Computed values

With PET-OMat-S (machine-learned potential), we obtain for In4GaNAs4 in I-4 an arithmetic mean of the Voigt and Reuss shear moduli of 30.62 GPa, an E_VRH of 78.27 GPa, a c11 of 93.30 GPa, a c12 of 37.37 GPa, a c13 of 45.30 GPa and a c33 of 86.90 GPa.
Calculations on bismuth substituting for tellurium (next to 1 Ag and 2 In) in AgIn4AlTe8 in P-42m (substituted fraction x = 1/16) with LDA (remark: doubtful: it includes the strain energy of another functional's geometry) yield an energy of substitution of 0.93 eV.
Calculations on a neutral Cl interstitial in Rb2PdF2Cl2 in Cmmm (28-atom cell) with HISS yield a calculated energy gap between occupied and unoccupied states of 1.842 eV, a cell spin magnetic moment of 1 μB and a largest local magnetic moment (spin contribution) of 0.319 μB.
Calculations on boron substituting for carbon in rhombohedral β-CuCNS (substituted fraction x = 1/13) with HSE06 yield a calculated widest DOS gap near the Fermi level EF of 2.830 eV and a largest local magnetic moment (spin contribution) of 0.238 μB. Measurements on undoped CuCNS (beta, hexagonal (rhombohedral), R3m) find a band gap of 3.6 eV (powder, UV-visible absorption).
Calculations on a neutral Hg-on-Se antisite (next to 3 Cd and 1 Hg) in PbCd2Hg2Se5 in P1 (30-atom cell) with PBEsol yield a mean radial displacement of the defect's first coordination shell (positive outward) of 0.067 angstrom and a largest displacement magnitude among host-lattice atoms of 1.408 angstrom.
Calculations on a neutral platinum antisite on the tin site in MgPt6Sn in P4/mmm (32-atom cell, μi = μi(pure element)) with r2SCAN+rVV10 yield a ΔEf of 2.21 eV.
With HSE06, we obtain for the neutral cobalt vacancy in Ca3CoMnO6 in R-3c (44-atom cell, μi = μi(pure element)) (remark: doubtful: it includes the strain energy of another functional's geometry) a ΔEf of 3.99 eV.
With r2SCAN, we obtain for Hg4ZnSe2Te3(11-20) surface in R3m (4.4 Å thick layer) an EA of 3.77 eV.